DFT results

* orthorhombic TiTaO4 [Cmc21, orthorhombic], under an applied pressure of 5 GPa: PBEsol density of electronic states g(E) within roughly 0.4 eV on either side of the Fermi level 0.395 states/eV per atom, spin polarization around the Fermi energy 60.10 %, largest on-site spin moment 0.809 Bohr magnetons
* cubic CSiO4 [F-43m, cubic]: MACE-MPA-0+D3(BJ) (machine-learned potential) (remark: without LO-TO splitting) highest-frequency Γ mode without LO–TO splitting 1309 cm-1
* monoclinic PdNiGeSi [Pm, monoclinic]: MACE-MPA-0 (machine-learned potential) minimum optical phonon frequency ω_min at the Γ point (imaginary modes negative) 98.29 cm-1
* GaAlN2 [P3m1], -1.5% uniaxial strain along [1-100], other dimensions held: MACE-MPA-0 (machine-learned potential) minimum optical phonon frequency ω_min at the Γ point (imaginary modes negative) 172.6 cm-1
* tetragonal LaLuAl2O6 [I-42m, tetragonal], uniaxial strain ∥ [110]: +2%: PBE cell length a 5.348 Å, cell length c 7.535 Å, ρ 7.152 g/cm³, mean NN distance 2.007 Å, minimum first-shell distance around La 2.486 Å, maximum first-shell bond length around lanthanum 2.936 Å
* rhombohedral CuZn [R-3m, rhombohedral], biaxial ε_∥ = +0.75%, (0001) plane: PBE cell volume per atom 13.1 Å³ per atom; vs measured: unstrained CuZn (Pm-3m): volume 12.77 Å³/atom (diffraction)
* trigonal SiGe [P3m1, trigonal]: PBE (remark: doubtful) electron band mass 0.18 m₀
* trigonal Pd3CoSe2Te2 [P3m1, trigonal], biaxial ε_∥ = +2.4%, (0001) plane: PBEsol density of electronic states g(E) within roughly 0.2 eV on either side of the Fermi level 0.768 states/eV per atom
* cubic In3GaP4 [P-43m, cubic], uniaxial strain ∥ [110]: -2.4%: PET-OMat-S (machine-learned potential) minimum optical phonon frequency ω_min at the Γ point (imaginary modes negative) 63.78 cm-1
* rock salt lanthanum arsenide: PET-MAD-S 1.6 (machine-learned potential) polycrystalline shear modulus in the Voigt-Reuss-Hill approximation 44.78 GPa, VRH Young's modulus 108.0 GPa, elastic modulus C11 156.5 GPa, elastic modulus C12 13.70 GPa, elastic modulus C44 32.45 GPa
* cubic Ir3Si [Pm-3m, cubic]: PBE minimum optical phonon frequency ω_min at the Γ point (imaginary modes negative) 55.15 cm-1
* AgCuO [Cmme], +1% uniaxial strain along [001]: PBE computed band gap 0.30 eV
* α-silicon nitride, biaxial ε_∥ = -1%, (0001) plane: PBEsol electron band mass 0.70 m₀; vs measured: Si3N4 (amorphous): electron mass 0.5 m_e (film, approximate value)
* trigonal ZnHgSSe [P3m1, trigonal], under an applied pressure of 1.5 GPa: PBE cell volume per atom 24.5 Å³ per atom
* zinc blende aluminum antimonide, biaxial ε_∥ = -3.6%, (001) plane: LDA cell volume per atom 27.4 Å³ per atom; vs measured: unstrained AlSb (F-43m): volume 28.86 Å³/atom (diffraction)
* calcite-type iron borate [R-3c, rhombohedral]: CHGNet 0.3.0 (machine-learned potential) (remark: not the ground state) minimum optical phonon frequency ω_min at the Γ point (imaginary modes negative) 140.8 cm-1
* W3MoSe8 [Imm2]: PBE+D3(BJ) maximum first-shell bond length around tungsten 2.536 Å
* monoclinic In2GaAlN4 [Pm, monoclinic], uniaxial strain ∥ [010]: +2%: r2SCAN hole conductivity effective mass (directional harmonic mean) 0.379 m₀, total energy per atom referenced to zero strain 3.271 meV per atom, uniaxial stress (tension positive) 4.019 GPa
* SrAl2TiO6 [P4/mmm]: PBEsol ΔH_f -2.71 eV/atom
* trigonal HfTi5N6 [P-31m, trigonal]: PBEsol (remark: doubtful: it includes the strain energy of another functional's geometry) ΔH_f -1.87 eV/atom
* orthorhombic cobalt monoboride (CoB) [Pnma, orthorhombic]: r2SCAN (remark: doubtful) density of electronic states g(E) within roughly 0.2 eV on either side of the Fermi level 0.158 states/eV per atom
* MnFeSn4 [I422]: PBEsol density of electronic states g(E) within roughly 0.2 eV on either side of the Fermi level 0.623 states/eV per atom, spin polarization around the Fermi energy -36.24 %, largest on-site spin moment 2.194 Bohr magnetons
* Hf3ZrN4 [Cmmm]: SevenNet-0 (machine-learned potential) cell volume per atom 11.8 Å³ per atom
* orthorhombic TiWO5 [Amm2, orthorhombic], biaxial ε_∥ = +2.4%, (010) plane: PBEsol+U total energy per atom referenced to zero strain 20.77 meV per atom, mean in-plane normal stress in the tension-positive convention 10.15 GPa
* cubic Nb6HgSn [Pm-3, cubic]: PBE ΔH_f -0.01 eV/atom
* orthorhombic Nb3WS8 [Cmmm, orthorhombic], under an applied pressure of 6 GPa: rSCAN computed band gap 0.00 eV
* CuPt-ordered In2PAs, uniaxial strain ∥ [0001]: +0.5%: GFN1-xTB (tight binding) total energy per atom referenced to zero strain 0.150 meV per atom, uniaxial stress (tension positive) 0.355 GPa
* orthorhombic TiSi2O6 [C222, orthorhombic]: LDA computed band gap 4.25 eV
* hexagonal AlBN2 [P-6m2, hexagonal]: HSE06@PBE computed band gap 3.81 eV
* Nd2AlGaO6 [R-3], +1.5% biaxial strain in the (0001) plane: SevenNet-l3i5 (machine-learned potential) total energy per atom referenced to zero strain 6.326 meV per atom, mean in-plane normal stress in the tension-positive convention 5.856 GPa
* rhombohedral H2ZrTeO6 [R-3, rhombohedral], under an applied pressure of 16 GPa: GW (G0W0@PBE) computed band gap 5.04 eV
* orthorhombic YAlSe3 [Imma, orthorhombic]: HSE06@PBE computed smallest direct gap 1.393 eV